When Ba2YTaO6 (P4/mmm, No. 123) (ε_[110] = +2%, uniaxial) is calculated with LDA, the calculated energy gap is 2.34 eV. Measurements on unstrained Ba2YTaO6 (Fm-3m) find a band gap of 4.6 eV (powder, diffuse reflectance).
We ran PBEsol on PdCo2Ni (P2_1/m, No. 11) ((100) biaxial strain, ε = +2%) and found that its unit-cell edge length a is 5.022 Å, its b-axis lattice constant is 2.620 Å, its c lattice constant is 7.204 Å, its mass density is 9.912 g cm⁻³, its avg. NN distance rNN is 2.446 Å and its shortest Ni–neighbor distance in the first coordination shell is 2.486 Å.